Simulation summary

| Compound | Space group | Case | experiment | Method | Calculated VBM–CBM gap [eV] |
|---|---|---|---|---|---|
| ordered Cd$_{0.5}$Zn$_{0.5}$Se | P3m1 | uniaxial [0001] strain of +0.5% | unstrained Cd0.5Zn0.5Se (alloy, F-43m): band gap = 2.1 eV (experimental value quoted from Adachi's 2009 compilation) | PBE0@PBE | 2.31 |
| rock-salt TlBr | Fm-3m | - | TlBr (CsCl type, Pm-3m): band gap = 2.7 eV (approximate) | HSE06@PBE | 2.50 |
| Cs$_{2}$PbSnCl$_{6}$ | P4/mmm | - | - | DFT-PBE | 1.47 |
| PbTiCSn | Pmm2 | at a pressure of 2 GPa | - | PBE+D3(BJ) | 0.00 |